hexagonal Ti3Sn
functional: PET-OMat-S (machine-learned potential)
atomic volume: 18.0 Å³ per atom

fluorite-type LuH2 (Fm-3m), +0.75% biaxial strain in the (001) plane
functional: r²SCAN
atomic volume: 10.5 Å³ per atom
experiment: unstrained LuH2 (Fm-3m): volume = 10.62 Å³/atom (diffraction)

InBP2 (P-4m2)
functional: LDA
atomic volume: 17.1 Å³ per atom

CdZnS2 (P-4m2)
functional: PBEsol
bulk modulus K: 70 GPa

HgZn2S3 (P3m1)
functional: PBEsol
atomic volume: 21.2 Å³ per atom

defect chalcopyrite ZnAl2Se4, at the lattice parameters of CdAl2Se4
functional: LDA
VRH shear modulus G: 24.30 GPa
VRH-averaged elastic modulus E: 58.88 GPa
C11: 55.51 GPa
C12: 18.67 GPa
C13: 26.18 GPa

GaAlSb2 (R-3m)
functional: LDA
E_form: 0.02 eV per atom

zinc-blende CuI
functional: PBE
computed minimum direct band gap: 1.079 eV
experiment: band gap = 3.12 eV (γ, cubic, direct, at low temperature)

SrGaSiH (P3m1), +1% biaxial strain in the (0001) plane
functional: r2SCAN+D3(BJ)
electron effective mass m*: 0.28 m_e

rhombohedral Al4C3
functional: revPBE
computed VBM–CBM gap: 1.29 eV
experiment: band gap = 2.3 eV (single crystal, optical absorption)

alpha-Sn (Fd-3m), +1.5% biaxial strain parallel to (110)
functional: PBEsol
DOS within ~0.2 eV of EF: 0.083 states/eV per atom
VRH shear modulus G: 21.41 GPa
VRH-averaged elastic modulus E: 54.12 GPa
energy relative to the unstrained structure: 3.259 meV/atom
mean in-plane stress σ∥ (positive = tensile): 1.132 GPa
VRH Poisson's ratio: 0.264
experiment: unstrained Sn (I41/amd): shear modulus = 17.2 GPa; unstrained Sn (tetragonal, I41/amd): Poisson's ratio = 0.33 (298 K); unstrained Sn (β (tetragonal), I41/amd): Young's modulus = 44 GPa

KSnP (P63mc), on the lattice of KSnAs
functional: rev-vdW-DF2
lowest zone-center optical phonon frequency (negative if imaginary): 36.86 cm⁻¹